Compound	Space group	Case	experimental value	Theory	Remark	Result
In₂GaAlO₆	R3, No. 146	V_Ga[0], 40 atoms/cell	-	PBEsol	-	theoretical widest gap near the Fermi level 2.079 eV; theoretical gap between filled and empty levels 0.000 eV
HfN$_3$TiZr (010)	Imm2, no. 44	4.4 Å film	-	PBEsol	-	surface energy 1.62 J/m²
C$_5$Si$_4$Ti	R3m, no. 160	point defect V$_\text{C}^{0}$ (site 5 of 5), 40-atom cell, from the pure elements	-	LDA	doubtful: it includes the strain energy of another functional's geometry	formation energy 3.40 eV
B2 CuY	-	point defect V$_\text{Y}^{0}$, 32-atom cell, Y-rich	-	r2SCAN	-	formation energy 2.35 eV
BrFN$_2$Ti$_2$	-	point defect V$_\text{Ti}^{0}$ (4-fold site) in a sheet, 24-atom cell	-	LDA	-	theoretical widest gap near the Fermi level 0.590 eV; theoretical gap between filled and empty levels 0.224 eV
TiSiO4	Cmmm	(010) surface, 15.7 Å film	-	PBEsol	-	surface energy 1.15 J/m²
alpha-PbO2-type O$_2$Sn	-	-	a = 4.714, b = 5.727, c = 5.214 Å (powder, X-ray diffraction, on the paper's own axes); O2Sn (tetragonal, P42/mnm): density = 6.85 g/cm³ (298 K)	r2SCAN	-	lattice constant a 4.732 Å; lattice constant b 5.743 Å; lattice constant c 5.238 Å; density 7.032 g/cm³; mean distance to the nearest neighbour 2.035 Å; mean distance from Sn to its 6 nearest neighbours 2.069 Å
Al$_2$FeO$_4$	Fd$\bar{3}$m, no. 227	point defect Au$_\text{Fe}$, 1 in 4	-	r2SCAN	-	net spin moment of the cell 3.976 μB; largest spin moment on one atom 3.491 μB